Calculated properties

crystal	space group	theory	average volume per atom [Å^3/atom]	experiment
aluminum antimonide	-	optB88-vdW	30.6	volume 28.86 Å³/atom (diffraction)
Sn5InNi10	Immm, orthorhombic	DFT (PBEsol)	13.9	-
Co3MoNb3	P6mm, hexagonal	HSE06 hybrid DFT	13.9	-
Ni3Co3WTa	Amm2, orthorhombic	DFT (PBEsol)	11.5	-
TaGeSb	P4/nmm, tetragonal	PET-OMAD-S (machine-learned potential)	18.7	-
AlAg4	I4/m, tetragonal	DFT (PBEsol)	16.3	-
Ag2SrGeS4	I222, orthorhombic	DFT-LDA	21.0	-
mitrofanovite Pt3Te4	R-3m	PET-MAD-S 1.6 (machine-learned potential)	24.8	volume 23.21 Å³/atom (diffraction)